DFT results

At the r2SCANh level, In3AgLa6Te2Se12 (space group P3) shows an average volume per atom of 28.6 Å^3/atom.

According to DFT-r2SCAN, PbCa2SrSe4 (space group P4/mmm) has a ΔHf of -1.91 eV per atom.

According to r2SCAN, intrinsic part, bands filled at 300 K, ThPtAu (space group P-6m2) has a r2SCAN spin Hall conductivity with spin polarization parallel to the spin current of 136 ħ/e S/cm and a spin-Hall conductivity (SHC) at the r²SCAN level of 310 ħ/e S/cm.

At the DFT-r2SCAN level, MgSc3Zr2N6 (space group C2/m) shows a bulk modulus K of 218 GPa.

According to r2SCAN+U, B-V2O5 (space group C2/c) (temperature: 300) has a maximum directional κL at 300 K from the r2SCAN+U phonon Boltzmann transport equation of 9.12 W/mK, an average lattice thermal conductivity of the isotopically pure crystal at 300 K (BTE, r2SCAN+U) of 6.91 W/mK, a 4-phonon to total scattering rate ratio τ_4ph⁻¹/τ_tot⁻¹ for heat-carrying modes (phonon BTE, r2SCAN+U, 300 K) of 5.2 %, a MFP above which phonons contribute half of κL at 300 K from the Boltzmann transport equation with r²SCAN+U of 15.5 nm, a lattice thermal conductivity along the a axis at 300 K from the Boltzmann transport equation with r2SCAN+U of 8.88 W/mK and a b-axis lattice thermal conductivity κl at T = 300 K from Boltzmann transport theory at the r²SCAN+U level of 6.47 W/mK. In experiments on V2O5 (Pmmn), the thermal conductivity is 4.4 W/(m K) (298 K).

At the DFT-r2SCAN level, the (001) surface of K2GeH2 (space group P-1) shows a surface energy γ of 0.13 J m⁻².

At the r2SCAN+U level, HfNiSi2O7 (space group C2) shows a crystal density of 5.39 g/cc and a signed distance to the hull of all other phases (positive above) of 55 meV/atom.

At the DFT-r2SCAN level, W3MoAl4B4 (space group Imm2) shows a bulk modulus K of 239 GPa.

At the an optimally tuned hybrid (PBE-based, with a spin-orbit correction) level, MoO3 (space group Amm2) shows a theoretical lowest direct band gap minus fundamental band gap from the optimally tuned hybrid of 1.05 eV.

At the DFT-r2SCAN level, Hf2ZrTi2N5 (space group I4/mmm) shows a ΔHf of -1.88 eV per atom.

At the r2SCAN with the gap of HSE06, with independent particles level, BiMgSiBO6 (space group P21/c) shows a largest principal static electronic refractive index n(0) of 1.97 and a Wemple–DiDomenico oscillator energy of 9.5 eV.

According to DFT-r2SCAN, IrSiAs3 (space group Pc) has an average volume per atom of 18.4 Å^3/atom.

At the Boltzmann equation in PET-OMat, on a structure that the potential relaxed and DFT didn't level, CuWO4 (space group P-1) (temperature: 300) shows a fractional contribution of the wave-like channel to κph at T = 300 K from the BTE using a machine-learning potential (MLP) of 3.14 %, a 4ph share of the total scattering rate of heat-carrying phonons at 300 K (phonon BTE with an ML potential) of 7.3 %, a phonon mean free path at 50% cumulative lattice thermal conductivity at 300 K (BTE, machine-learning potential) of 37.8 nm, a κL along a at 300 K (MLIP, BTE) of 5.53 W/mK, a lattice contribution to the thermal conductivity along b at 300 K (Boltzmann transport, ML interatomic potential) of 4.41 W/mK and a lattice thermal conductivity κL in the c direction at 300 K from the phonon BTE with a machine learning interatomic potential of 8.98 W/mK.

At the r2SCAN+rVV10 level, Tc2YSi2 (space group I4/mmm) shows a theoretical bandgap of 0.00 eV.

According to r2SCAN+rVV10, PbLi4Te3 (space group R-3m) has a shear modulus of 20 GPa and a Young's modulus E of 49 GPa.

According to DFT-HSE06, wurtzite-derived MgGeN2 has a theoretical Eg (direct) of 4.18 eV, a theoretical band gap including spin-orbit coupling of 4.17 eV, a crystal density of 4.43 g/cc and a signed distance to the hull of all other phases (positive above) of -249 meV/atom. In experiments on it, the density is 4.41 g/cm³ (X-ray density, X-ray powder diffraction). In experiments on MgGeN2 (Pna21), the band gap is 4.28 eV (film, optical transmittance).